Computed values

Compound & Space group & Case & Method & Remark & Result & observed \\
\hline
ordered Ta₀.₅Nb₀.₅P & P6̄m2 & - & DFT (r2SCAN) & - & wavenumber of the lowest-lying optical phonon at the Brillouin zone centre (negative if imaginary) 186.8 1/cm & - \\
LiAlGeO₄ & I4̄ & - & DFT (PBEsol) & - & orientationally averaged refractive index in the long-wavelength limit 1.690; linear birefringence (e-ray index minus o-ray index) 0.029 & - \\
B2 ScCu & Pm-3m & - & PET-OMAD-S (machine-learned potential) & - & modulus of rigidity (Hill average) 40.72 GPa; isotropic Young's modulus in the Voigt–Reuss–Hill (VRH) scheme 106.2 GPa; C11 126.0 GPa; C12 72.50 GPa; C44 53.97 GPa; polycrystalline Poisson's ratio ν (Hill average) 0.304 & - \\
NaMg₂ & Cmcm & - & PET-OMAD-S (machine-learned potential) & - & formation energy 0.08 eV/atom & - \\
cubic Na₂S & - & +3% (110) biaxial strain & DFT (LDA) & - & cell volume per atom 22.7 Å³ per atom & unstrained Na2S (Fm-3m): volume = 23.39 Å³/atom (diffraction) \\
rhombohedral MoB₂ & - & +1% (0001) biaxial strain & DFT (PBEsol) & - & cell volume per atom 9.1 Å³ per atom & unstrained MoB2 (P6/mmm): volume = 8.27 Å³/atom (diffraction) \\
Ti₂CuAl & P4/mmm & - & DFT (PBEsol) & - & cell volume per atom 14.7 Å³ per atom & - \\
MgGeN₂ & R3m & -2.4% (0001) biaxial strain & DFT (PBEsol) & - & compression modulus 162 GPa & - \\
B3 BeTe & - & uniaxial [111] strain of +0.5% & hybrid DFT (HSE06) & - & theoretical energy band gap 2.61 eV & unstrained BeTe (F-43m): band gap = 2.8 eV (indirect) \\
RuCu₂Al & F4̄3m & - & WC & - & cell volume per atom 12.6 Å³ per atom & - \\
RuWMo2 & Fm-3m & - & DFT (PBEsol) & - & electronic density of states near the Fermi level (within about 0.2 eV) 1.246 states/eV per atom; ⟨vF⟩ 3.996 10⁵ m/s; modulus of rigidity (Hill average) 94.53 GPa; isotropic Young's modulus in the Voigt–Reuss–Hill (VRH) scheme 256.3 GPa; C11 389.1 GPa; C12 249.9 GPa & - \\
Si2GeC & P-4m2 & - & DFT (r2SCAN) & - & theoretical energy band gap 0.00 eV & - \\
Ge₂Si & I4₁/amd & +3% biaxial strain parallel to (001), zero out-of-plane strain & LAK & - & energy relative to the unstrained structure 21.71 meV/atom; average in-plane stress (tensile positive) 4.754 GPa & - \\
w-BN & - & +1% (101̄0) biaxial strain & HSE06@PBE & - & theoretical minimum direct band gap 9.901 eV & BN (hexagonal (layered), P63/mmc): smallest direct gap = 6.42 eV (film, 300 K, photocurrent excitation spectroscopy) \\
AuCu3-type YSn3 & Pm-3m & - & DFT (r2SCAN) & - & electron-phonon resistivity at 300 K 27.1 μΩ-cm & - \\
KMgBi & P4/nmm & - & MS2 & - & formation energy -0.47 eV/atom & - \\
VPd₂ & Immm & - & DFT (PBEsol) & - & cell volume per atom 13.8 Å³ per atom & volume = 14.18 Å³/atom (diffraction) \\
MgZn₂O₃ & I4̄m2 & +1% (100) biaxial strain & PET-MAD-S 1.6 (machine-learned potential) & - & energy relative to the unstrained structure 1.627 meV/atom; average in-plane stress (tensile positive) 2.260 GPa & - \\
Si & - & pressure: 3 GPa & GW (G0W0@PBE) & - & theoretical minimum direct band gap 3.195 eV & Si (Fd-3m) at ambient pressure: smallest direct gap = 3.3 eV (approximate direct optical transition threshold) \\
wurtzite BP & - & pressure: 4 GPa & WC & - & orientationally averaged effective hole mass (harmonic average) 0.367 m0 & - \\
A15 Nb₃Ir & - & - & SevenNet-0 (machine-learned potential) & - & cell volume per atom 17.4 Å³ per atom & volume = 16.92 Å³/atom (diffraction) \\
SiC & P3m1 & pressure: 5 GPa & DFT (PBEsol) & - & electron band mass 0.34 m0 & SiC (α, wurtzite, P63mc) at ambient pressure: electron mass = 0.6 m_e \\
ScInGaN3 & P3m1 & - & SCAN & - & electron band mass 0.40 m0 & - \\
AuAg₂In & P3̄m1 & - & PET-MAD-S 1.6 (machine-learned potential) & - & formation energy 0.00 eV/atom & - \\
AlAg & P4/nmm & - & DFT (PBE) & - & cell volume per atom 17.0 Å³ per atom & AlAg (R-3m): volume = 17.18 Å³/atom (diffraction) \\
fluorite-type BaF₂ & - & - & SCAN & - & theoretical energy band gap 7.35 eV & band gap = 10.59 eV \\
SrZn2As2 & P-3m1 & - & LAK & - & theoretical energy band gap 1.08 eV & - \\
rock-salt CaTe & Fm3̄m & pressure: 4 GPa & WC & - & theoretical energy band gap 1.09 eV & CaTe (Fm-3m) at ambient pressure: optical gap = 4.1 eV \\
epsilon-Ti₂N & P4₂/mnm & +1.2% (001) biaxial strain & MACE-MPA-0 (machine-learned potential) & - & cell volume per atom 12.5 Å³ per atom & unstrained Ti2N (P42/mnm): volume = 12.37 Å³/atom (diffraction) \\
GaBP2 & P3m1 & - & DFT (PBEsol) & - & compression modulus 112 GPa & - \\
TaNbSi4 & P4/mmm & - & DFT (PBEsol) & doubtful & c-axis Drude plasma frequency 4.719 eV & - \\
GaAlP2 & P-4m2 & - & DFT (PBEsol) & - & elastic Debye temperature θD 472.1 K & - \\